rev-vdW-DF2 predicts that monoclinic ordered GeS₀.₅Se₀.₅ (P2₁/m, No. 11) has a volume per atom of 22.2 Å^3/atom.
DFT-PBE gives tetragonal Rh₂Cu (I4/mcm, No. 140) (+0.5% isotropic strain within the (100) plane) a volume per atom of 13.9 Å^3/atom.
SevenNet-0 (machine-learned potential) predicts that tetragonal AuLi₂AsTe₄ (P-42m, No. 111) (-0.8% isotropic strain within the (110) plane) has a volume per atom of 30.8 Å^3/atom.
DFT-r2SCAN gives hexagonal HfZr₂N₃ (P6₃/mmc, No. 194) a D(E) averaged from about 0.4 eV below to about 0.4 eV above E_F of 0.245 states/eV per atom.
DFT-PBEsol predicts that cubic ordered AlP₀.₂₅As₀.₇₅ (P-43m, No. 215) ([001] axis strained uniaxially by -1%) has a volume per atom of 22.2 Å^3/atom.
DFT-PBEsol gives orthorhombic PdNiSi₂ (Pmn2₁, No. 31) ([001] axis strained uniaxially by +0.5%) a unit-cell edge length a of 3.378 Å, a length of lattice vector b of 5.364 Å, a unit-cell parameter c of 5.854 Å, a theoretical density of 6.928 g/cm^3, an average nearest-neighbor distance ⟨d_NN⟩ of 2.333 Å and a distance from palladium to the closest atom in its first coordination shell of 2.331 Å.
DFT-HSE06 gives an atomically thin sheet of AlVTe₄ a total magnetic moment per atom of 0.01 μB per atom.
DFT-PBEsol predicts that hexagonal NaSb₃O₉ (P6/mmm, No. 191) (remark: doubtful) has a D(E) averaged from about 0.4 eV below to about 0.4 eV above E_F of 0.509 states/eV per atom.
MACE-MPA-0 (machine-learned potential) predicts that SrIn2SbP (P63mc) has a Hill-averaged shear modulus G_H of 19.58 GPa, an E_VRH of 50.33 GPa, an elastic modulus C11 of 63.58 GPa, an elastic modulus C12 of 22.87 GPa, an elastic modulus C13 of 29.67 GPa and an elastic modulus C33 of 60.11 GPa.
GFN1-xTB (tight binding) predicts that rhombohedral ordered Ge₀.₅Si₂.₅N₄ (R-3m, No. 166) (9 GPa) has a volume per atom of 8.9 Å^3/atom.
In the lab, PbTiO3 (P4mm) shows a volume of 12.67 Å³/atom (158 K, diffraction). DFT (LDA) gives tetragonal PbTiO₃ (P4mm, No. 99) a volume per atom of 12.1 Å^3/atom.
GFN1-xTB (tight binding) gives an atomically thin sheet of MoSSe a mean 2D Young's modulus of 76.29 N/m.